Within WC, EuAl2Si2 (space group P-3m1) (+1% uniaxial strain along [0001]) is found to have a maximum local spin moment of 6.678 Bohr magnetons.

Within r²SCAN, Mn2Ge2O7 (space group C2/m) is found to have a maximum local spin moment of 3.790 Bohr magnetons.

Co3Sn2S2 (space group R-3m) (ferromagnetic) was studied in PBE+U, where its maximum local spin moment equals 1.551 Bohr magnetons. Experimentally, Co3Sn2S2 (rhombohedral shandite, R-3m) has an ordered moment of 0.3 μB (for Co, earlier transport measurements as cited).

Within revTPSS, GdCuSn (space group P63mc) (uniaxial [1-100] strain of +2%) is found to have a maximum local spin moment of 6.750 Bohr magnetons. Measurements on unstrained GdCuSn (P63mc) find an ordered moment of 6 μB (polycrystal, for Gd, 4 K, neutron powder diffraction).